Formula & Space group & System & Theory & Remark & Result & expt. \\
\hline
GaAl5P6 & #146 & point defect Pb_Al (site 2 of 3), substituted fraction x = 1/20 & r2SCAN+rVV10 & doubtful: the moment doesn't fit the electron count, so bands are partly filled on this k-mesh & theoretical largest gap near EF 1.117 eV; theoretical occupied-unoccupied gap 0.000 eV & - \\
Cs5Nb2S4Br9 & #71 & - & vdW-DF2 & - & theoretical largest gap near EF 1.833 eV; theoretical occupied-unoccupied gap 1.833 eV & - \\
RbGaSbH & #156 & - & DFT-PBEsol & - & theoretical largest gap near EF 0.703 eV; theoretical occupied-unoccupied gap 0.703 eV & - \\
ordered Ge0.6875Si0.3125 & #8 & point defect Sb_Ge (site 2 of 11), Sb doping level: 9.09% & r2SCAN+rVV10 & - & theoretical largest gap near EF 0.483 eV; theoretical occupied-unoccupied gap 0.000 eV & - \\
MgZnSSe & Pm & Ga substituting for Zn (next to 1 S and 3 Se), 12.5% Ga & HLE17 & - & theoretical largest gap near EF 1.942 eV; theoretical occupied-unoccupied gap 0.246 eV & - \\
ordered Ga0.5Al0.5As0.25Sb0.75 & #5 & point defect P_As, substituted fraction x = 1/4 & hybrid DFT (HSE06) & - & theoretical largest gap near EF 1.339 eV; theoretical occupied-unoccupied gap 1.339 eV & - \\
HfTe5 & - & neutral point defect Vac_Te (site 2 of 5) in a sheet, 30-atom supercell & hybrid DFT (HSE06) & doubtful & theoretical largest gap near EF 0.616 eV; theoretical occupied-unoccupied gap 0.616 eV & - \\
SnZnSe2 & P63mc & neutral Se vacancy (next to 3 Sn), 32-atom cell & r2SCAN+D3(BJ)+SOC & - & theoretical largest gap near EF 0.931 eV; theoretical occupied-unoccupied gap 0.931 eV & - \\
LiNiSO4F & P-1 & - & hybrid DFT (HSE06) & - & theoretical largest gap near EF 5.655 eV; theoretical occupied-unoccupied gap 5.655 eV; largest atomic spin magnetic moment 1.780 Bohr magnetons & - \\
YMoN3 & #15 & - & DFT-PBEsol & - & theoretical largest gap near EF 2.027 eV; theoretical occupied-unoccupied gap 2.027 eV & - \\
MgCdZn2O4 & Cmmm & F substituting for O (next to 2 Cd, 2 Mg and 2 Zn), 1 in 16 & hybrid DFT (HSE06) & - & theoretical largest gap near EF 2.102 eV; theoretical occupied-unoccupied gap 0.000 eV & - \\
spinel Mg2SiO4 & - & - & DD-r2SCANH & - & theoretical largest gap near EF 9.195 eV; theoretical occupied-unoccupied gap 9.195 eV & Mg2SiO4 (forsterite, olivine, Pnma): band gap 8.8 eV (approximate) \\
La2YScO6 & #6 & neutral point defect Vac_O (site 3 of 6), 30-atom supercell & hybrid DFT (HSE06) & - & theoretical largest gap near EF 3.310 eV; theoretical occupied-unoccupied gap 1.651 eV & - \\
Cs2RbInI4 & #10 & point defect Mg_In, substituted fraction x = 1/4 & HISS & - & theoretical largest gap near EF 2.205 eV; theoretical occupied-unoccupied gap 1.362 eV; total spin moment ms of the cell 1 Bohr magnetons; largest atomic spin magnetic moment 0.595 Bohr magnetons & - \\
RuGaF6 & R-3 & neutral F interstitial, 32-atom cell & B3LYP & - & theoretical largest gap near EF 2.257 eV; theoretical occupied-unoccupied gap 2.257 eV; total spin moment ms of the cell 3 Bohr magnetons; largest atomic spin magnetic moment 0.738 Bohr magnetons & - \\
ordered MoS1.5Se0.5 & #26 & neutral point defect Se_S (site 2 of 3), 24-atom supercell & PBE0 & - & theoretical largest gap near EF 2.104 eV; theoretical occupied-unoccupied gap 2.104 eV & MoS1.5Se0.5 (alloy, P63/mmc): optical gap 1.79 eV (1 layer, photoluminescence) \\
YSc4In2N7 & #12 & point defect Cd_Sc (site 2 of 2), substituted fraction x = 1/8 & r2SCAN+rVV10 & - & theoretical largest gap near EF 1.781 eV; theoretical occupied-unoccupied gap 0.000 eV & - \\
ScAgSe2 & #160 & - & hybrid DFT (HSE06) & - & theoretical largest gap near EF 1.734 eV; theoretical occupied-unoccupied gap 1.734 eV & - \\
Ba2LaTaO6 & #148 & point defect Sr_Ta, substituted fraction x = 1/4 & r2SCAN+D3(BJ)-ATM & - & theoretical largest gap near EF 3.241 eV; theoretical occupied-unoccupied gap 0.244 eV & - \\
Ga6Al2NP7 & #6 & - & DFT (r2SCAN) & - & theoretical largest gap near EF 1.102 eV; theoretical occupied-unoccupied gap 1.102 eV & - \\
Ga3N2P & #146 & neutral point defect O_i, 24-atom supercell & GW (G0W0 from r2SCAN) & - & theoretical largest gap near EF 1.531 eV; theoretical occupied-unoccupied gap 1.531 eV & - \\
Y2NCl3 & #60 & - & mBEEF & - & theoretical largest gap near EF 4.253 eV; theoretical occupied-unoccupied gap 4.253 eV & - \\
CsMnTe2 & #2 & point defect Pb_Mn, substituted fraction x = 1/8 & PBE0 & doubtful: the moment doesn't fit the electron count, so bands are partly filled on this k-mesh & theoretical largest gap near EF 0.765 eV; theoretical occupied-unoccupied gap 0.000 eV; total spin moment ms of the cell 4 Bohr magnetons; largest atomic spin magnetic moment 4.248 Bohr magnetons & - \\
MgScInS4 & #74 & point defect Te_S (next to 1 In, 1 Mg and 2 Sc), substituted fraction x = 1/16 & TASK & - & theoretical largest gap near EF 1.178 eV; theoretical occupied-unoccupied gap 1.178 eV & - \\
Li4SeO5 & C2/c & V substituting for Se, 1 in 4 & rVV10+U+SOC & doubtful: the result may owe much to the strain of another method's geometry & theoretical largest gap near EF 2.583 eV; theoretical occupied-unoccupied gap 0.205 eV & - \\
MgCoF4 & #65 & biaxial ε∥ = +1% on (001) ≡ {001}_tet & HISS & doubtful & theoretical largest gap near EF 6.606 eV & - \\
MgCd2ZnO4 & C2/m & Hg substituting for Cd, 1 in 8 & TM & - & theoretical largest gap near EF 0.354 eV; theoretical occupied-unoccupied gap 0.354 eV & - \\
La2ZnPtO6 & R-3 & neutral La vacancy, 30-atom cell & SCAN0 & doubtful: the moment doesn't fit the electron count, so bands are partly filled on this k-mesh & theoretical largest gap near EF 2.194 eV; theoretical occupied-unoccupied gap 0.000 eV; total spin moment ms of the cell 1.5 Bohr magnetons; largest atomic spin magnetic moment 0.594 Bohr magnetons & - \\
BeBr2 & Ibam & Se substituting for Br, 12.5% Se & rev-vdW-DF2 & - & theoretical largest gap near EF 3.688 eV; theoretical occupied-unoccupied gap 0.690 eV & - \\
ordered Cd0.5Zn0.5S0.5Se0.5 & #160 & neutral point defect Vac_Zn (site 2 of 4), 48-atom supercell & hybrid DFT (HSE06) & doubtful: the moment doesn't fit the electron count, so bands are partly filled on this k-mesh & theoretical largest gap near EF 1.414 eV; theoretical occupied-unoccupied gap 0.000 eV; total spin moment ms of the cell 1 Bohr magnetons; largest atomic spin magnetic moment 0.438 Bohr magnetons & Cd0.5Zn0.5S0.5Se0.5 (wurtzite, P63mc): band gap 2.43 eV (film, 300 K, optical transmission) \\
Ag2In2SiSe6 & #9 & point defect Pb_In (site 1 of 2), substituted fraction x = 1/8 & BLYP & doubtful: the moment doesn't fit the electron count, so bands are partly filled on this k-mesh & theoretical largest gap near EF 0.538 eV; theoretical occupied-unoccupied gap 0.000 eV & undoped Ag2In2SiSe6 (Cc): band gap 1.68 eV (300 K, optical absorption edge) \\
Li2MgCoF6 & #146 & point defect Zn_Li (6-fold site), substituted fraction x = 1/8 & DFT (r2SCAN) & - & theoretical largest gap near EF 1.368 eV; theoretical occupied-unoccupied gap 0.000 eV & - \\